DFT-r2SCAN gives a (0001) slab of hexagonal TmMn6Ga2Sn4 [P6/mmm] a surface formation energy of 0.83 J m-2. DFT-r2SCAN predicts that Kurrol's salt (sodium metaphosphate) [P2_1/c] has a theoretical density of 2.62 g/cm3, an E_hull (compound itself excluded from the hull) of 10 meV per atom and a cohesive energy of the solid of 4.99 eV atom⁻¹. Experimentally, NaPO3 (P21/c) has a density of 2.54 g/cm³ (Kurrol's salt, monoclinic, single crystal, pycnometry or flotation). DFT-r2SCAN predicts that a (110) slab of cubic Ca5Ir6O18 [Im-3] (remark: perhaps lowered by a distortion) has a surface formation energy of 0.85 J m-2. PBEsol, with HSE06's band energies gives rhombohedral lithium metaantimonate [R-3] a weighted hole mobility μ(m*_DOS/me)^(3/2) of 69 cm2/V·s and a μp in the basal plane of a uniaxial (tetragonal, trigonal or hexagonal) crystal of 1 cm2/V·s. Meep, on r2SCAN with the gap of HSE06 predicts that monoclinic lanthanum dititanate [C2/m] has a metalens zone efficiency at 365 nm of 54.4 %. r2SCAN+rVV10 gives AgSn2Se3 [P-3m1] an energy width ΔE of the transparent range above the lowest plasmon resonance of 0.00 eV, a spectral width of the hyperbolic region of 0.00 eV, a metric chroma (C*) of 7, a lightness index L* of 73, a redness (a*) of 6 and a b* component in CIE L*a*b* color space of -2. DFT-HSE06 gives ErVO4 [I41/amd] (remark: without LO-TO splitting) a highest-frequency Γ mode without LO–TO splitting of 946 cm-1. Experiment gives ErVO4 (I41/amd) a highest zone-centre phonon of 890 cm⁻¹ (Raman). DFT-r2SCAN gives tetragonal LaPd2O4 [I4_1/a] (remark: the magnetic order is undecided) a largest atom-resolved magnetic moment of 0.12 μ_B, a μ_0M_s of 0.06 T, a magnitude of the spin polarization at the Fermi level of 28 % and an energy change from FM to the most stable non-FM ordering of 3 meV per magnetic atom. DFT-HSE06 gives rhombohedral lanthanum aluminium oxide a calculated direct band gap of 5.52 eV, a calculated E_gap with SO coupling of 5.48 eV, a theoretical density of 6.55 g/cm3 and an E_hull (compound itself excluded from the hull) of -44 meV per atom. As measured, it has a band gap of 5.6 eV (single crystal, optical measurement), a band gap of 5.5 eV (rhombohedral perovskite, single crystal, 300 K, VUV optical absorption) and a density of 6.51 g/cm³ (pseudocubic perovskite, single crystal, 298 K). DFT-r2SCAN predicts that a (110) slab of cubic ScTaRu2 [Fm-3m] has a vacuum work function of 4.27 eV. r2SCAN+rVV10 predicts that orthorhombic CdBe2Se3 [Cmc2_1] (temperature: 300) has a r2SCAN BTE lattice thermal conductivity along c at 300 K of 12.10 W m-1 K-1. G₀W₀@r2SCAN gives Ba4SI3 [P2/c] a G0W0/r2SCAN relative band narrowing at EF of 2 %, an occupied bandwidth from G₀W₀ on top of r²SCAN of 1.06 eV and a quasiparticle renormalization factor Z at EF from G₀W₀ on top of r²SCAN of 0.669. r2SCAN+rVV10 with the gap of HSE06, with independent particles predicts that orthorhombic Bi2TiO5 [Cmc2_1] has an optical constant k of the film at 633 nm of 0.00 and a refractive index n of the film at 633 nm of 2.30. a photodiode's simulation (drift-diffusion, with HSE06's gap and AMSET on r2SCAN's bands) predicts that cubic aluminium trifluoride [Pm-3m] (remark: for evenly absorbed light, since the calculation absorbs none) has a photodetector bandwidth of 2.6289 GHz and a photocurrent density at saturation of 734.0 A/cm². r2SCAN, Reuss's bound at 300 K gives tetragonal MgZn2BeO4 [I-42m] a r2SCAN Reuss-averaged bulk modulus at 300 K of 152.4 GPa. r2SCAN, harmonic gives tetragonal CaNi4P2 [P4_2/mnm] a maximum phonon frequency (r2SCAN) of 396 cm-1, a lowest r2SCAN vibrational frequency among modes that double the unit cell (negative for an imaginary mode) of 84 cm-1, an ω_upper/ω_lower of the lowest phonon gap (r2SCAN, 1 if none) of 1.16 and a volumetric heat capacity at 298 K in the harmonic approximation (r2SCAN) of 2.917 MJ/(m³·K).